Computed values

r2SCAN+D3(BJ) gives NaRhF6 (space group R-3) ((0001) in-plane biaxial strain of -2.4%) an average volume per atom of 13 Å³ per atom.

r2SCAN gives delafossite AgInO2 (space group R-3m) an average volume per atom of 15 Å³ per atom. When it is measured, the volume is 14.63 Å³/atom (diffraction).

N12 gives ScLa2Zn3 (space group P4/mmm) an average volume per atom of 23 Å³ per atom.

PET-OMAD-S (machine-learned potential) predicts that A15 V3Pd (space group Pm-3n) has an average volume per atom of 13 Å³ per atom. In the lab, it shows a volume of 14.07 Å³/atom (diffraction).

optPBE-vdW predicts that SrCa5P3At3 (space group Cm) (at a pressure of 3 GPa) has an average volume per atom of 30 Å³ per atom.

HSE06+D3(BJ) gives Bi2S2Te (space group C2/m) an average volume per atom of 27 Å³ per atom.

PBEsol gives CaAg2SiSe3S (space group P1) (remark: doubtful: it relaxed to a cell whose proportions differ from the given one's by over 8%) an average volume per atom of 23 Å³ per atom.

PBEsol gives TlPF6 (space group R-3m) an average volume per atom of 15 Å³ per atom. Experimentally, TlPF6 (Pa-3) has a volume of 15.64 Å³/atom (diffraction).

EAM (force field) gives Ti2W3 (space group R-3m) an average volume per atom of 17 Å³ per atom.

r2SCAN0+SOC gives InGaAl4N3P3 (space group Cm) (ε_[100] = -3%, uniaxial) an average volume per atom of 15 Å³ per atom.

LDA gives TiGeO4 (space group I-4m2) ((001) in-plane biaxial strain of -1%) an average volume per atom of 11 Å³ per atom.

vdW-DF2 predicts that ordered TiPtAuIn0.5Al0.5 (space group P-4m2) has an average volume per atom of 19 Å³ per atom.